Calculations on Co$_4$Fe$_2$MnNi$_5$ [Pmmm] with PBEsol yield a mean atomic volume of 10.6 Å³ per atom.
With PET-OMAD-S (machine-learned potential), we obtain for In$_4$PbTe$_3$ [I4/mcm] a mean atomic volume of 29.3 Å³ per atom.
With PBEsol, we obtain for CN$_2$Ti$_2$Zr [P3m1] (uniaxial strain ε = -1% along [1$\bar{1}$00]) a mean atomic volume of 10.3 Å³ per atom.
With PET-OMat-S (machine-learned potential), we obtain for Ga$_2$Pt$_3$Sb$_2$ [C2/m] a mean atomic volume of 20.4 Å³ per atom.
Calculations on orthorhombic nickel monosilicide [Pnma] with GFN1-xTB (tight binding) (remark: doubtful: it relaxed to a cell whose proportions differ from the given one's by over 8%) yield a mean atomic volume of 13.9 Å³ per atom. In experiments on NiSi (Pnma), the volume is 12.09 Å³/atom (diffraction).
Calculations on Ba$_3$O$_9$PbTi$_2$ [Amm2] with PBE yield a mean atomic volume of 14.1 Å³ per atom.
With PBEsol, we obtain for CrB-type CuZr a mean atomic volume of 16.9 Å³ per atom.
With PBEsol, we obtain for LaAuCdCu [F-43m] (at 8 GPa) a mean atomic volume of 19.5 Å³ per atom.
Calculations on GeHfO$_8$Ti$_2$ [P2] with MACE-MPA-0 (machine-learned potential) yield a mean atomic volume of 12.2 Å³ per atom.
With LDA, we obtain for Mn$_3$O$_7$P [R3m] a mean atomic volume of 11.1 Å³ per atom.
Calculations on CoFe$_3$MnNi [P4mm] with LDA yield a mean atomic volume of 9.9 Å³ per atom.
With PBE, we obtain for vanadium(III) nitride (VN) [F$\bar{4}$3m] a mean atomic volume of 10.9 Å³ per atom. Experiment gives VN (Fm-3m) a volume of 8.79 Å³/atom (diffraction).
Calculations on rhombohedral Ag5AsBr2 [R-3m] (at 1.5 GPa) with PBEsol yield a mean atomic volume of 21.6 Å³ per atom.
With PET-OMAD-S (machine-learned potential), we obtain for SnSi3 [C2/m] a mean atomic volume of 23.0 Å³ per atom.
Calculations on Co$_3$NiRuSi$_{10}$ [Cm] (uniaxial strain ε = +1% along [010]) with PET-OMat-S (machine-learned potential) yield a mean atomic volume of 13.4 Å³ per atom.
Calculations on Al$_2$MgO$_6$Zr [R32] with PBE yield a mean atomic volume of 9.7 Å³ per atom.
Calculations on CuO$_2$Sn [P4/nmm] with LDA yield a mean atomic volume of 13.8 Å³ per atom.
Calculations on C$_2$NbSi [P6$_3$mc] with LDA yield a mean atomic volume of 12.0 Å³ per atom.
With PBE+D3(BJ), we obtain for platinum diarsenide (PtAs$_2$) [P$\bar{3}$m1] a mean atomic volume of 18.0 Å³ per atom. In the lab, PtAs2 (Pa-3) shows a volume of 17.71 Å³/atom (diffraction).
Calculations on Al$_6$Ni$_3$Rh$_2$Ru [Pmm2] with PBEsol yield a mean atomic volume of 12.5 Å³ per atom.
With PET-OMAD-S (machine-learned potential), we obtain for Li$_2$O$_6$TaV [P4/m] a mean atomic volume of 10.4 Å³ per atom.
With PBE, we obtain for AlBaGe [P$\bar{6}$m2] a mean atomic volume of 28.7 Å³ per atom.
With PBEsol, we obtain for Hf$_2$NbSi$_4$Zr [Pmmm] a mean atomic volume of 16.8 Å³ per atom.
With PBEsol, we obtain for hafnium(IV) oxide (HfO$_2$) [Pbca] a mean atomic volume of 12.8 Å³ per atom. Experimentally, it has a volume of 11.04 Å³/atom (diffraction).
With MACE-MPA-0 (machine-learned potential), we obtain for cubic tripotassium antimonide [Fm$\bar{3}$m] (at p = 0.5 GPa) a mean atomic volume of 36.3 Å³ per atom. Experimentally, K3Sb (Fm-3m) at ambient pressure has a volume of 38.29 Å³/atom (diffraction).
With PET-MAD-S 1.6 (machine-learned potential), we obtain for N$_4$Si$_2$Zr [Pm] a mean atomic volume of 12.2 Å³ per atom.
Calculations on Mg$_4$O$_5$Zn [R$\bar{3}$m] with SevenNet-0 (machine-learned potential) yield a mean atomic volume of 9.8 Å³ per atom.
Calculations on Hf$_3$O$_8$Sn [P$\bar{4}$3m] with SevenNet-l3i5 (machine-learned potential) yield a mean atomic volume of 11.3 Å³ per atom.
With RPBE, we obtain for Au$_3$In$_3$N$_2$Sb$_2$ [P4mm] (at p = 0.5 GPa) a mean atomic volume of 22.2 Å³ per atom.
Calculations on C$_2$Sn$_2$Sr$_3$Zr$_3$ [P$\bar{4}$m2] with PBEsol yield a mean atomic volume of 22.7 Å³ per atom.
Calculations on AsGaInN [P3m1] with PBEsol yield a mean atomic volume of 18.9 Å³ per atom.
Calculations on Co$_3$NiSi$_4$ [R3] (at p = 3 GPa) with PBEsol yield a mean atomic volume of 10.5 Å³ per atom.